First-principles data

crystal, symmetry, case, method, remark, result, observed
SrMgPt2Si2, P-3m1, -, r²SCAN, -, volume 19 Å3/atom, -
AuBF5, P4/n, -, HSE06+D3(BJ), -, volume 13 Å3/atom, -
Mg2Ga2Te2Se3, P-3m1, -, optPBE-vdW, without LO-TO splitting, highest-frequency Γ mode without LO–TO splitting 287 cm-1, -
Ag4AlGaB2S8, C2, -, HSE03, -, calculated band-gap energy 2.8 eV, -
Ge5S7, C2/m, -, MACE-MPA-0 (machine-learned potential), -, compression modulus 11 GPa, -
carbon dioxide (CO2), P42/mnm, initialized in the P42/mnm phase, r²SCAN, doubtful: it includes the strain energy of another functional's geometry, energy per atom referenced to the Pbcn structure -3.56 meV/atom, -
Fe2CoNiB4, Pm, Pm order, TM, -, density of electronic states g(E) within roughly 0.4 eV on either side of the Fermi level 0.441 states/eV per atom; spin polarization around the Fermi energy -3.70 %; maximum local spin moment 1.080 μB, -
TiNiAl6, C2, -, MEAM (force field), -, volume 15 Å3/atom, -
palladium silicide (Pd2Si), Fm-3m, -, r²SCAN, -, volume 15 Å3/atom, Pd2Si (P-62m): volume 13.94 Å³/atom (diffraction)
MgHf2Ni9, P4/mmm, +2.4% equibiaxial strain in (001), PBEsol, -, density of electronic states g(E) within roughly 0.4 eV on either side of the Fermi level 0.912 states/eV per atom; spin polarization around the Fermi energy -15.22 %; maximum local spin moment 0.295 μB; mean in-plane stress σ_∥ (positive = tensile) 5.258 GPa, -
vanadium disulfide (VS2), P42/mnm, -, r²SCAN, -, a 5.702 Å; lattice constant c 3.201 Å; calculated density 3.671 g cm⁻³; mean nearest-neighbour distance 2.291 Å; shortest S–neighbor distance in the first coordination shell 2.291 Å; longest S bond length in the first coordination shell 2.393 Å, -
LuAuSi, P-6m2, +0.75% uniaxial strain along [0001], r²SCAN, -, a 4.274 Å; lattice constant c 7.259 Å; calculated density 11.57 g cm⁻³; mean nearest-neighbour distance 2.652 Å; shortest Lu–neighbor distance in the first coordination shell 2.918 Å; longest Lu bond length in the first coordination shell 3.629 Å, "unstrained LuAuSi (P-6m2): a = 4.267 Å (single crystal, single-crystal diffractometry)"
LaNiPtSn2, P4/nmm, -, PBEsol, -, density of electronic states g(E) within roughly 0.2 eV on either side of the Fermi level 0.572 states/eV per atom, -
MgZn5Se4Te2, P31m, -, HSE06, -, calculated band-gap energy 2.2 eV, -
FeZn6, Fm-3m, +3% equibiaxial strain in (111), LDA, -, volume 14 Å3/atom, -
Cs2PbF2Br4, C2/m, -, HSE06, -, calculated density 4.229 g cm⁻³; mean nearest-neighbour distance 2.555 Å; a 13.45 Å; unit cell dimension b 7.728 Å; lattice constant c 7.787 Å; cell angle beta (conventional cell) 126.3 degrees, -